First-principles data

When ordered Ta0.5Nb0.5 (space group Pm-3m) is calculated with MACE-MPA-0 (machine-learned potential), the polycrystalline P-wave velocity is 4.016 km/s, the S-wave velocity of the polycrystalline material is 1.272 km/s and the Debye temperature from elastic constants is 163.7 K. As measured, Ta0.5Nb0.5 (alloy, Im-3m) has a Debye temperature of 239 K (calorimetric, T³ term of normal-state heat capacity).

We ran PBEsol+SOC on PtS (platinum(II) sulfide) (space group P4_2/mmc) (+3% uniaxial strain along [001]) (remark: doubtful: the gap is so narrow that the bands may be crossed or inverted) and found that its theoretical E_gap is 0.09 eV. In experiments on unstrained PtS (P42/mmc), the optical gap is 0.8 eV (300 K, direct).